Calculated properties

At the HSE level, forsterite (magnesium orthosilicate) shows a theoretical min. direct gap of 6.70 eV. In the lab, it shows a band gap of 8.7 eV (forsterite, 300 K, normal-incidence specular reflectance). According to HSE06+D3, Cd1 Sn1 Te2 in No. 160 has a theoretical min. direct gap of 1.40 eV, a theoretical band gap including spin-orbit coupling of 0.97 eV, a crystal density of 6.11 g/cm^3 and an energy relative to the most stable decomposition products of 92 meV per atom. According to HSE, Hf4 La3 O24 Rb1 Sb2 Te2 in No. 147 has a theoretical min. direct gap of 5.06 eV. At the HSE level, Gd1 Ge1 In17 S9 Se8 in No. 160 shows a theoretical min. direct gap of 1.13 eV. According to HSE, MgSb2O6 (magnesium antimonate) in No. 136 has a theoretical min. direct gap of 3.20 eV and a theoretical band gap including spin-orbit coupling of 3.21 eV. As measured, MgSb2O6 (P42/mnm) has an optical gap of 4.3 eV (powder, optical) and a band gap of 4.05 eV (powder, UV-vis diffuse reflectance). At the r2SCAN+rVV10 level, ordered CdSe0.25S0.75 in No. 31 shows a theoretical min. direct gap of 1.46 eV. According to HSE, Cs16 O29 W7 in No. 1 has a theoretical min. direct gap of 3.18 eV. According to HSE, Sb2O5 (antimony pentoxide) in No. 15 has a theoretical min. direct gap of 2.82 eV, a theoretical band gap including spin-orbit coupling of 2.82 eV, a crystal density of 6.17 g/cm^3 and an energy relative to the most stable decomposition products of 29 meV per atom. In experiments on it, the density is 6.7 g/cm³. In experiments on Sb2O5 (phase not stated), the band gap is 3.0 eV (anodic passive film on the metal). According to HSE, Ag2 Ba2 Ni1 O2 Se2 in No. 139 has a theoretical min. direct gap of 1.51 eV and a theoretical band gap including spin-orbit coupling of 1.41 eV. According to HSE, Ra2PO2N2H in Pnma has a theoretical min. direct gap of 4.33 eV. According to HSE, Rb4GeO4 in C2/c has a theoretical min. direct gap of 4.13 eV, a theoretical band gap including spin-orbit coupling of 4.06 eV, a crystal density of 4.13 g/cm^3 and an energy relative to the most stable decomposition products of -58 meV per atom. According to HSE, stannite Cu2CdGeSe4 in I-42m has a theoretical min. direct gap of 0.93 eV, a theoretical band gap including spin-orbit coupling of 0.85 eV, a crystal density of 5.58 g/cm^3 and an energy relative to the most stable decomposition products of -13 meV per atom. Experiment gives it a band gap of 1.2 eV (tetragonal stannite, single crystal, 300 K, optical absorption), a band gap of 1.29 eV (α, stannite type) and a density of 5.707 g/cm³ (stannite, 300 K, X-ray). At the HSE level, Bi12 F1 O27 Pd1 Ta3 in No. 1 shows a theoretical min. direct gap of 2.30 eV. According to HSE, In2AlN3 in Cmc21 has a theoretical min. direct gap of 2.06 eV and a theoretical band gap including spin-orbit coupling of 2.06 eV. According to HSEsol, Cd1 Hg2 S4 Zn1 in No. 3 has a theoretical min. direct gap of 1.06 eV, a crystal density of 6.28 g/cm^3 and an energy relative to the most stable decomposition products of 12 meV per atom. According to HSE, ordered In0.5Ga0.5N in No. 33 has a theoretical min. direct gap of 1.76 eV, a theoretical band gap including spin-orbit coupling of 1.75 eV, a crystal density of 6.66 g/cm^3 and an energy relative to the most stable decomposition products of 54 meV per atom. Experimentally, In0.5Ga0.5N (alloy, wurtzite, P63mc) has a band gap of 1.75 eV (film, 295 K, optical absorption). At the HSE level, In2 Na4 Te3 in No. 166 shows a theoretical min. direct gap of 1.62 eV and a theoretical band gap including spin-orbit coupling of 1.48 eV. According to HSE, Ac3 N11 Si6 in No. 113 has a theoretical min. direct gap of 4.55 eV and a theoretical band gap including spin-orbit coupling of 4.39 eV. According to HSE, Al2 Br8 Pd1 in No. 12 has a theoretical min. direct gap of 2.75 eV. According to HSE, O5 Si1 Tl1 V1 in No. 152 has a theoretical min. direct gap of 3.91 eV. At the HSE level, Cu2 In2 O5 in No. 33 shows a theoretical min. direct gap of 2.57 eV, a crystal density of 6.77 g/cm^3 and an energy relative to the most stable decomposition products of 3 meV per atom. According to HSE, Al1 Ga1 Ir2 Te8 in No. 8 has a theoretical min. direct gap of 0.73 eV. According to HSE, Ca1 Cd1 Hf2 O6 in No. 146 has a theoretical min. direct gap of 4.78 eV. According to HSE06+D3, Na7AsS2 in Cmcm has a theoretical min. direct gap of 1.98 eV, a theoretical band gap including spin-orbit coupling of 1.86 eV, a crystal density of 2.39 g/cm^3 and an energy relative to the most stable decomposition products of 20 meV per atom.